Calculated properties

Crystal & Space group & System & Theory & Remark & Result & observed \\
\hline
(001) Na3SbO surface & #2 & - & r²SCAN & perhaps lowered by a distortion & surface energy 0.42 J/m² & - \\
Cs2WNIBr4 & #107 & - & a search for surface states (r2SCAN) & the crystal distorts in a learned potential & computed part of the gap that surface states fill 0.12 eV; computed reach of filled surface states into the gap 0.08 eV; computed reach of empty surface states into the gap 0.04 eV & - \\
Na3ScGe2Se6 & #163 & - & derived from HSE06, and from the study of doping limits (r2SCAN+rVV10, against HSE06's band edges) & - & span between the two doping limits 1.30 eV & - \\
ThNp3O8 & Pm-3m & - & r²SCAN & - & volume 13.7 Å³ per atom & - \\
Nd2Ge3O9 & #2 & - & r²SCAN & - & shear modulus 70 GPa; Young's modulus 183 GPa & - \\
CuBe2GaTe4 & #7 & - & HSE06+D3 & - & energy of formation -0.38 eV per atom & - \\
SiAs2 & #62 & interstitial H atom & the study of a defect (r2SCAN+rVV10, against HSE06's band edges) & - & defect's formation energy in mid-gap, under the growth that favours it 1.53 eV & - \\
Cs2Cu2SnSe2S2 & #46 & - & r2SCAN+rVV10 & - & bulk modulus 32 GPa & - \\
Ta15SnGeC14 & #156 & - & r²SCAN & - & density 13.75 g/cm³; energy above competing phases 39 meV/atom; cohesive energy 8.13 eV/atom; states at Fermi level 0.34 per eV per atom & - \\
Co19Ir5 & #187 & - & r²SCAN & - & energy of formation 0.02 eV per atom & - \\
(021) TiV2N3 surface & #12 & - & r²SCAN & - & surface energy 2.00 J/m² & - \\
α-Ga2O3 & - & gap: HSE06 & the Bethe-Salpeter equation (on r2SCAN's bands) & - & binding energy of the lowest singlet exciton by the Bethe-Salpeter equation 0.241 eV; height of the first bright exciton above the lowest singlet 0.000 meV; separation of the lowest singlet from the first that isn't dark 0.000 meV; total oscillator strength of the first bright exciton 0.67 per nm³; best-polarised oscillator strength of the first bright exciton 1.0 per nm³; height of the lowest singlet exciton above the lowest triplet 19.1 meV & exciton binding 0.11 eV (from a fit to a strongly broadened absorption onset, by optical absorption and ellipsometry) \\
(101) MnAg5Sb2 surface & #25 & - & r²SCAN & - & surface energy 0.59 J/m² & - \\
Ti4Au4N3 & #166 & - & r²SCAN & - & energy of formation -1.17 eV per atom & - \\
(01-12) NiCo3Ge6Te6 surface & #148 & - & r²SCAN & - & surface energy 0.77 J/m² & - \\
LuZr19Sb12N3Br & P312 & - & r²SCAN & - & energy of formation -1.01 eV per atom & - \\
CoCuAl2 & Fm-3m & (110) surface & r²SCAN & - & work function 4.76 eV & - \\
Mo2O5 & Pmmn & - & r2SCAN+U & - & bulk modulus 111 GPa & - \\
Ba3Sr3CuSb2 & #189 & - & revTPSS & - & energy of formation -0.56 eV per atom & - \\
Ca3GeSe2S2 & #36 & - & r2SCAN+rVV10 & - & density 3.55 g/cm³; cohesive energy 4.63 eV/atom & - \\
Pb2NiF6 & #139 & - & r2SCAN+U+rVV10 & - & energy of formation -2.49 eV per atom & - \\
BHS & R3m & (11-20) surface & r2SCAN+rVV10 & - & surface energy 0.50 J/m² & - \\
GeS & #148 & - & r2SCAN+rVV10 & - & volume 23.9 Å³ per atom & GeS (Pnma): volume 20.54 Å³/atom (diffraction) \\
Sc8In23MoS47Cl & #1 & - & r²SCAN & - & computed band gap 0.00 eV & - \\